Calculations on BaLiAgGeSe4 (space group I-4) with DFT-PBEsol (remark: doubtful) yield a static relative permittivity of 11. With DFT-PBE, we obtain for ZrMoP (zirconium molybdenum phosphide) (space group P$\bar{6}$2m, #189) (remark: doubtful: it includes the strain energy of another functional's geometry) a ΔH$_f$ of -1.0 eV per atom. Calculations on low quartz (SiO$_2$) with Tersoff (force field) yield a V/N of 14 Å³/atom. When it is measured, the volume is 12.58 Å³/atom (diffraction). Calculations on a neutral In vacancy (site 1 of 2) in In2GaP3 (space group P3m1) (24-atom cell, from the pure elements) with r2SCAN+D3(BJ)-ATM (remark: doubtful: it includes the strain energy of another functional's geometry) yield an E$_f$ of 4.5 eV. With optB86b-vdW, we obtain for a (001)-oriented film of Zr-Ag compound Zr$_2$Ag (thickness ≈ 12 Å, Hf substituted for the outermost Zr) a work function φ of 4.0 eV. With hybrid DFT (HSE06), we obtain for a sheet of W2Mo2Se6TeS a calculated E$_g$ of 1.9 eV. With DFT-PBE, we obtain for the (111) bcc Au surface (4.8 Å thick film) a mean nearest-neighbour (NN) spacing of 2.763 Å, a height difference between the highest and lowest nuclei in the film of 2.845 Å and a closest atom–atom distance of 2.693 Å. Calculations on Ag$_2$LuB$_6$ (silver lutetium boride) (space group Cmmm, #65) with revPBE yield a density of electronic states g(E) within roughly 0.4 eV on either side of the Fermi level of 0.275 states/eV per atom. Calculations on a (11$\bar{2}$0)-oriented surface of Mn-Bi compound MnBi (space group P6$_3$/mmc, #194) (4.3 Å thick film) with DFT-PBE yield a calculated E$_g$ of 0.0 eV. When bulk MnBi (low-temperature phase, NiAs type, P63/mmc) is measured, the band gap is 0 eV (metallic, no gap). With rev-vdW-DF2, we obtain for substitutional Ga (site 2 of 2) in R8 Ge (1-in-32 replacement) (remark: doubtful: it includes the strain energy of another functional's geometry) an energy of substitution of 0.1 eV. With DFT-PBE, we obtain for HfTi2 (space group C2/m) a ΔH$_f$ of 0.0 eV per atom. Calculations on tetragonal PbTiO3 (space group P4mm) with optB88-vdW yield a calculated largest eigenvalue gap in the neighborhood of the Fermi level of 1.980 eV and a calculated energy of the lowest unoccupied state relative to the highest occupied state of 1.980 eV. With PBE+D3(BJ), we obtain for a two-dimensional crystal of Pt$_3$Se$_4$Te$_2$ (space group P3m1, #156) (1L) (remark: doubtful) a work function φ of 4.7 eV. With DFT-PBE, we obtain for a neutral vacancy on the P sublattice (next to 3 Nb and 3 Ta) in TaNb$_2$P$_3$ (tantalum niobium phosphide) (space group P$\bar{6}$m2, #187) (periodic cell with 24 atoms) a density of electronic states g(E) within roughly 0.4 eV on either side of the Fermi level of 0.407 states/eV per atom. With DFT (r2SCAN), we obtain for a neutral Al vacancy in TiNbRu4Al2 (space group R-3m) (32-atom cell) an average outward displacement of the defect's nearest neighbors of 0.010 Å and a maximum atomic displacement in the host lattice of 0.037 Å. With DFT (LDA), we obtain for Ti2CN (space group R-3m) a V/N of 9 Å³/atom. Calculations on neutral antisite Au on the Cu sublattice in Cu-Au-Sn compound CuAuSn (space group I4/mmm, #139) (periodic cell with 30 atoms) with DFT-PBEsol yield a density of electronic states g(E) within roughly 0.4 eV on either side of the Fermi level of 0.295 states/eV per atom. Calculations on a (11-20) film of GeTe (about 13 Å thick, with Pb for the outermost Ge) with SCAN yield an IP of 4.2 eV. Calculations on a (100)-oriented surface of Y-Ag compound Y$_3$Ag$_2$ (space group P4/mbm, #127) (4.2 Å thick film) with DFT-PBE yield a γ$_{surf}$ of 1.0 J m-2. With DFT-PBE, we obtain for Si2CGe (space group R3m) an a of 3.457 Å and a cell length c of 17.87 Å. With DFT-PBE, we obtain for the (111) fluorite-type NiSi$_2$ surface (15.6 Å thick film) a density of states at the Fermi level of 0.339 states/eV per atom. Calculations on In$_3$P$_2$As (space group Cm, #8) with DFT-PBE yield an a of 22.11 Å, a unit-cell edge length b of 4.260 Å, a cell length c of 7.373 Å, a crystal density of 4.882 g/cc, a mean nearest-neighbour (NN) spacing of 2.590 Å and a β (conventional cell) of 109.4 degrees. With DFT (LDA), we obtain for the (100) Bi$_2$O$_2$S surface (space group I4/mmm, #139) (5.7 Å thick film) a work function φ of 4.5 eV. With HSE06@PBE, we obtain for a two-dimensional crystal of InS (indium sulfide) (space group R3m, #160) (N = 2 layers) an IP of 6.6 eV. With revPBE, we obtain for a neutral vacancy on the Hf sublattice in Pb$_2$HfTiO$_6$ (lead hafnium titanium oxide) (space group P4mm, #99) (40-atom simulation cell, with respect to the elemental phases) (remark: doubtful: it includes the strain energy of another functional's geometry) an E$_f$ of 13.2 eV. With DFT (LDA), we obtain for a sheet of TiS2 (space group P-3m1) (5 layers) a work function φ of 5.9 eV. Calculations on Ta$_2$NbSi$_6$ (tantalum niobium silicide) (space group C222, #21) with PET-MAD-S 1.6 (machine-learned potential) yield a bulk modulus B$_0$ of 163 GPa. Calculations on the (11$\bar{2}$0) Ga$_5$P$_3$As$_2$ surface (space group R3m, #160) (7.9 Å thick film) with DFT-PBE yield a conduction band minimum below the vacuum level of 4.0 eV. With DFT (r2SCAN), we obtain for SnSi$_3$Ge$_4$ (space group P$\bar{4}$3m, #215) a polycrystalline transverse sound velocity of 3.492 km/s and an elastic Debye temperature θ$_D$ of 404.0 K. Calculations on a sheet of TiSnS2Se2 (space group P2/m) (1 layer) with PET-OMAD-S (machine-learned potential) (remark: doubtful: it includes the strain energy of another functional's geometry) yield a ΔH$_f$ of -0.7 eV per atom. Calculations on Li3Ag (space group Fm-3m) with DFT (r2SCAN) (remark: doubtful: it includes the strain energy of another functional's geometry) yield a ΔH$_f$ of -0.1 eV per atom. With DFT-PBE, we obtain for a (11$\bar{2}$0)-oriented surface of Nb$_2$C (niobium carbide) (space group P$\bar{3}$m1, #164) (7.8 Å thick film) a work function φ of 3.4 eV.